## GaPO4 [I-4]
PET-OMat-S+D3(BJ) (machine-learned potential) results
volume: 14.8 Å³ per atom
lab value: GaPO4 (P3121): volume = 12.60 Å³/atom (173 K, diffraction)

## Ni3PtGe2Si2 [Pm]
PBE results
volume: 13.8 Å³ per atom

## ordered Li3SbSe2.5S0.5 [P1]
PBE results
volume: 23.3 Å³ per atom

## L10 CuNi
RPBE results
volume: 11.7 Å³ per atom

## Ba2SrTi3O9 [Cmmm]
PBEsol+U results
volume: 12.5 Å³ per atom

## Cu2As [P4/nmm]
r²SCAN results
volume: 14.0 Å³ per atom
lab value: volume = 14.21 Å³/atom (diffraction)

## α-LiGaO2 [R-3m]
MACE-MPA-0 (machine-learned potential) results
volume: 9.1 Å³ per atom
lab value: LiGaO2 (Pna21): volume = 10.75 Å³/atom (diffraction)

## TiO2 [P6222]
MACE-MPA-0 (machine-learned potential) results
volume: 20.2 Å³ per atom
lab value: TiO2 (P42/mnm): volume = 10.39 Å³/atom (diffraction)

## TiSi [Cmmm]
PBEsol results
volume: 14.2 Å³ per atom

## TiCl4 [C2/c]
LDA results
volume: 22.1 Å³ per atom
lab value: TiCl4 (P21/c): volume = 29.62 Å³/atom (150 K, diffraction)

## Al2In4SbAs4P [P1]
PBEsol results
volume: 26.7 Å³ per atom

## K2S3 [Cmc21]
PBE results
volume: 28.2 Å³ per atom
lab value: volume = 27.08 Å³/atom (diffraction)